Calculated properties

crystal & space group & case & observed & functional & remark & result \\
\hline
In2AlP2Sb & P3m1 & - & - & PBEsol & doubtful: it includes the strain energy of another functional's geometry & energy of formation -0.18 eV per atom \\
Cu3In2ScO6 & P-3m1 & - & - & PBEsol & - & density 5.832 g/cm³; mean distance to the nearest neighbour 1.905 Å; lattice constant a 3.273 Å; lattice constant c 17.22 Å; mean distance from the Sc site to its 6 nearest neighbours 2.131 Å \\
SnSc2Te4 & - & sheet & - & LDA & - & ionization potential 5.14 eV \\
CoNi3Si4 & Pm & uniaxial [010] strain of +2% & - & PBEsol & - & calculated band gap 0.00 eV \\
Nd3Co3GaAl8 & Pm-3m & - & - & PBE & - & energy of formation -0.40 eV per atom \\
HfTa3Si4 & Pmm2 & - & - & PET-OMat-S (machine-learned potential) & - & lowest optical phonon at the zone centre (negative if imaginary) 13.65 cm⁻¹ \\
half-Heusler ZrCoAs & - & - & - & TASK & - & hole mass (harmonic mean over directions) 0.998 m_e \\
Ga2CS & R3m & uniaxial [0001] strain of +2% & - & PBE & - & hole mass (harmonic mean over directions) 0.295 m_e; energy relative to the unstrained cell 1.571 meV/atom; uniaxial stress, positive in tension 1.423 GPa \\
PrOCl & P4/nmm & +3% biaxial strain parallel to (001) & - & LDA & - & strain normal to the (001) plane -3.180 % \\
Sn2PbSeTe2 & P3m1 & - & - & PET-OMat-S (machine-learned potential) & - & bulk modulus 29 GPa \\
In4Se3S & P-6m2 & - & - & PBE+D3(BJ) & - & energy of formation -0.51 eV per atom \\
ZrVC2 & R-3m & - & - & PET-OMat-S (machine-learned potential) & - & energy of formation -0.60 eV per atom \\
GdN & Fm-3m & - & GdN (Fm-3m): ordered moment = 7 μB (film, 79.4 nm, for Gd, SQUID saturation magnetisation) & PBE+U & - & density of states within about 0.2 eV of the Fermi level 0.041 states/eV per atom; spin polarisation near the Fermi level 95.35 %; largest spin moment on one atom 7.031 μB \\
NbWIr6 & P-6m2 & uniaxial [0001] strain of -2% & - & optB86b-vdW & - & density of states within about 0.2 eV of the Fermi level 0.427 states/eV per atom \\
α-Rh2O3 & - & - & - & PBEsol & without LO-TO splitting & top optical phonon 627 cm⁻¹ \\
Cd5S4Se & R3m & +0.8% biaxial strain parallel to (10-10) & - & PBE+D3 & - & hole mass (harmonic mean over directions) 0.320 m_e \\
K3Rb3Bi2 & P-6m2 & - & - & MACE-MPA-0 (machine-learned potential) & without LO-TO splitting & top optical phonon 110 cm⁻¹ \\
CoPtCu & I4mm & using the CoNiCu cell parameters & - & PBE & - & density of states within about 0.2 eV of the Fermi level 0.829 states/eV per atom; mean Fermi velocity 3.811 10⁵ m/s; spin polarisation near the Fermi level -54.36 %; largest spin moment on one atom 1.548 μB; Drude plasma energy (mean over directions) 6.535 eV; Drude plasma energy (in the basal plane) 6.859 eV \\
KVO3 & Pbcm & - & a = 5.176, b = 10.794, c = 5.68 Å (diffraction, on the paper's own axes) & PBE+U & - & lattice constant a 5.392 Å; lattice constant b 10.89 Å; lattice constant c 5.782 Å \\
Ga2SiO5 & Pnma & -2% biaxial strain parallel to (010) & - & GFN1-xTB (tight binding) & - & volume 11.8 Å³ per atom \\
O3-NaScO2 & - & - & - & HSE06 & - & calculated smallest direct gap 6.578 eV \\
TaW2N3 & P-6m2 & +1% biaxial strain parallel to (0001) & - & PET-OMAD-S (machine-learned potential) & - & energy relative to the unstrained cell 3.361 meV/atom; mean in-plane stress, positive in tension 5.171 GPa \\
In2B5AlN8 & P3m1 & -1% biaxial strain parallel to (0001) & - & MACE-MPA-0 (machine-learned potential) & - & volume 8.5 Å³ per atom \\
rock-salt CdTe & Fm-3m & - & CdTe (F-43m): highest zone-centre phonon = 141 cm⁻¹ (Raman scattering) & PBE & without LO-TO splitting & top optical phonon 71 cm⁻¹ \\
TiRu3O8 & C2/m & - & - & optB88-vdW & - & energy of formation -1.90 eV per atom \\
SiGe & P3m1 & under +1.5% shear between [1-100] and [0001] & - & LDA & doubtful: the gap is so narrow that the bands may be inverted & hole mass (harmonic mean over directions) 0.141 m_e \\
AlB5P6 & Cm & uniaxial [100] strain of +1.6% & - & HSE06@PBE & - & calculated smallest direct gap 2.283 eV \\
HfTiSi3Ge & Cm & - & - & revTPSS & - & density of states within about 0.4 eV of the Fermi level 0.309 states/eV per atom \\
Cu3Au-type PdCu3 & - & - & PdCu3 (disordered fcc (A1), Fm-3m): Debye temperature = 323 K (calorimetric) & PBE & - & Poisson's ratio (Hill average) 0.352; longitudinal speed of sound in a polycrystal 4.687 km/s; transverse speed of sound in a polycrystal 2.240 km/s; elastic Debye temperature 319.8 K \\
LiAgP2Te6 & C2 & - & - & SCAN & doubtful: it includes the strain energy of another functional's geometry & energy of formation -0.06 eV per atom \\
InGa4As2Sb3 & R3m & - & - & LDA & - & calculated band gap 0.00 eV \\
Mo6GaSb & Pm-3 & - & - & rev-vdW-DF2 & - & density of states within about 0.2 eV of the Fermi level 0.515 states/eV per atom \\